compound; space group; system; functional; result; experimental value
orthorhombic PdF4; Cmmm, no. 65; -; r²SCAN+rVV10; theoretical direct gap E_g^dir 0.48 eV; -
CsHgSbS3; Cmc21; -; HSE06; theoretical direct gap E_g^dir 2.39 eV; -
orthorhombic PdBa2O3; Immm, no. 71; -; HSE06; theoretical direct gap E_g^dir 2.16 eV; -
LaNbN2I2; I4mm; -; r²SCAN+rVV10; theoretical direct gap E_g^dir 1.11 eV; -
perovskite MnRbF3; Pm-3m, no. 221; -; r2SCAN; theoretical direct gap E_g^dir 3.83 eV; -
orthorhombic NbKS3; Cmcm, no. 63; -; HSE06; theoretical direct gap E_g^dir 1.23 eV; -
Y2Be2O5; P-1; -; HSE06; theoretical direct gap E_g^dir 5.86 eV; -
orthorhombic BeGeP2; Pna21, no. 33; -; HSE06; theoretical direct gap E_g^dir 1.78 eV; -
triclinic SnLi2Rb2O4; P-1, no. 2; -; HSE06; "theoretical direct gap E_g^dir 4.23 eV; volumetric mass density 4.09 g/cm³"; -
orthorhombic SBr4; Fdd2, no. 43; -; HSE06; theoretical direct gap E_g^dir 2.00 eV; -
Pb2TiO6; P42/mnm; -; HSE06; theoretical direct gap E_g^dir 2.31 eV; -
tetragonal SnMnCa; P4/nmm, no. 129; -; r2SCAN; theoretical direct gap E_g^dir 0.32 eV; -
monoclinic MnMgBrCl3; Cc, no. 9; -; r²SCAN+U+rVV10; theoretical direct gap E_g^dir 4.27 eV; -
orthorhombic TaKS3; Pnma, no. 62; -; HSE06; theoretical direct gap E_g^dir 1.64 eV; -
triclinic S2Cl5P; P1, no. 1; -; r²SCAN+D4; theoretical direct gap E_g^dir 2.53 eV; -
orthorhombic MgNaF3; Cmcm, no. 63; -; r2SCAN; theoretical direct gap E_g^dir 7.91 eV; -
orthorhombic InMgPTe; Pmn21, no. 31; -; HSEsol; "theoretical direct gap E_g^dir 1.96 eV; volumetric mass density 4.32 g/cm³; ΔE vs. competing phases 49 meV atom⁻¹"; -
tetragonal Zn4CsP3; P4/mmm, no. 123; -; HSE06; theoretical direct gap E_g^dir 0.90 eV; -
orthorhombic CoCl2; Pnnm, no. 58; -; HSE06; theoretical direct gap E_g^dir 3.94 eV; CoCl2 (R-3m): optical gap = 3.35 eV (single crystal, charge-transfer absorption edge)
monoclinic PtHg2K2Cl8; C2/m, no. 12; -; HSE06; theoretical direct gap E_g^dir 3.35 eV; -
orthorhombic CrSbSe3; Pnma, no. 62; -; r2SCAN; theoretical direct gap E_g^dir 1.14 eV; -
orthorhombic Ir2Se3; Pbcn, no. 60; non-spin-polarized; HSE06+D3; "theoretical direct gap E_g^dir 1.10 eV; volumetric mass density 11.79 g/cm³"; -
KCN; Imm2; -; HSE06; theoretical direct gap E_g^dir 7.55 eV; -
triclinic H4P3O2Br7; P1, no. 1; -; r²SCAN+rVV10; theoretical direct gap E_g^dir 3.27 eV; -
triclinic BeBaSi2O6; P1, no. 1; -; HSE06; theoretical direct gap E_g^dir 7.44 eV; -
tetragonal BaGe2P2; P42mc, no. 105; -; HSE06; theoretical direct gap E_g^dir 1.35 eV; -
tetragonal VCs2Cl5; P4/mmm, no. 123; -; r²SCAN+U; theoretical direct gap E_g^dir 1.79 eV; -
orthorhombic Mn3Ba4O9; Imm2, no. 44; -; r²SCAN+U; theoretical direct gap E_g^dir 2.04 eV; -
elpasolite BiNaCs2Cl6; -; -; r2SCAN; theoretical direct gap E_g^dir 4.35 eV; -
rhombohedral NbRbBr6; R-3, no. 148; -; HSE06; theoretical direct gap E_g^dir 2.44 eV; -
rhombohedral PaKF6; R3, no. 146; -; r2SCAN; theoretical direct gap E_g^dir 5.01 eV; -
trigonal YCu3O6H6Cl3; P-3m1, no. 164; -; r2SCAN; theoretical direct gap E_g^dir 1.56 eV; -